DFT results

- M'-TaYO₄, Se substitutional on O (4-fold site), x_Se = 12.5%: DFT-HSE06 calculated maximum gap around the Fermi energy 4.206 eV, calculated HOMO-LUMO gap 4.206 eV [experiment: TaYO4 (P2/c): optical gap = 5.1 eV (at an unstated temperature, from absorption and luminescence, on a powder)]
- trigonal Al₃PAsSb (space group #156): DFT-r2SCAN unit cell dimension a 4.082 angstrom, unit cell dimension c 20.06 angstrom
- tetragonal W₃Nb (space group #131), neutral Nb vacancy, supercell of 32 atoms: DFT-PBEsol DOS within ~0.4 eV of E_F 0.674 states/eV per atom
- monoclinic AlGaInP₃ (space group #9), (010) facet, 5.9 Å thick: v2-sregTM electron affinity χ 4.63 eV
- tetragonal BiMgCa (space group #139), (100) facet, 4.5 Å thick: HSEsol (remark: doubtful: this k-mesh is coarse for a metal) electron affinity χ 3.20 eV
- orthorhombic GaPt₇Ca₂P₃ (space group #22): DFT-r2SCAN unit cell dimension a 5.663 angstrom, lattice parameter b 5.666 angstrom, unit cell dimension c 27.15 angstrom
- hexagonal Rh₃Lu₅ (space group #193), neutral Lu vacancy (3-fold site), supercell of 32 atoms: DFT-r2SCAN average outward relaxation of the first-neighbor shell around the defect 0.216 angstrom, largest displacement of a host atom 0.367 angstrom
- hexagonal Al₂InP₂As (space group #186), (101̄0) facet, 10.4 Å thick: DFT-PBEsol ionization energy 4.91 eV
- SrNiSi2, (11-20) film, about 10 Å thick (on the ordered crystal's own axes): DFT-r2SCAN work function φ 3.39 eV
- Y₃C₂, (112̄0)-cut slab, ca. 7 Å thick: rVV10 calculated band-gap energy 0.00 eV
- triclinic C₃NH₅Br (space group #2), atomically thin sheet, 1-layer: DFT-r2SCAN (remark: doubtful) directionally averaged hole effective mass (harmonic mean) 3.036 m₀
- hexagonal SnZr₄C₂Se (space group #187): HSE03 calculated band-gap energy 0.00 eV
- rhombohedral AlIn₃Zn₂O₈ (space group #166), neutral O vacancy (next to 3 In and 1 Zn), vs. pure elements, 28 atoms/cell: DFT-PBEsol formation enthalpy 3.96 eV
- rhombohedral Cu₃AgCo₃ (space group #160), (112̄0) facet, 3.8 Å thick: DFT-PBEsol net spin moment 0.79 Bohr magnetons per atom
- tetragonal AlNi₂V (space group #123): DFT-PBEsol DOS within ~0.4 eV of E_F 0.891 states/eV per atom
- trigonal Cd₂KCsSb₂ (space group #164), (112̄0) facet, 4.8 Å thick: DFT-r2SCAN γ_surf 0.33 J m⁻²
- rhombohedral TaLa₂LiO₆ (space group #148), (112̄0) facet, 11.3 Å thick: HISS+SOC (remark: doubtful: the cells may differ in a second way, such as a distortion that only some of them made, so their differences needn't come from the stated change) ionization energy 8.03 eV
- orthorhombic Al₃Rh₃Ir₂CoTi₃ (space group #44): DFT-r2SCAN density ρ 9.794 g/cm3, average nearest-neighbor distance 2.589 angstrom, unit cell dimension a 4.102 angstrom, lattice parameter b 12.30 angstrom, unit cell dimension c 6.560 angstrom, average distance between Ir and its 12 nearest neighbours 2.732 angstrom
- Ti4AuC2As (space group P-6m2): OFR2 DOS within ~0.4 eV of E_F 0.641 states/eV per atom
- cubic ZnAg₄La (space group #216), Zr substitutional on La, on 1 of 4 sublattice sites: DFT (LDA) (remark: doubtful: it includes the strain energy of another functional's geometry) substitution energy 1.50 eV
- Hg3STe2 (space group I-4m2), Cl substituting for S, 1 in 5: DFT-PBEsol calculated HOMO-LUMO gap 0.000 eV
- tetragonal Hg₂ZnSnS₄ (space group #111): DFT-HSE06 average volume per atom 26.1 Å3/atom
- orthorhombic InBaAs (space group #62): PET-OMat-S (machine-learned potential) formation energy from the elements -0.80 eV/atom
- tetragonal Al₃CuFe₂ (space group #123): DFT-r2SCAN calculated band-gap energy 0.00 eV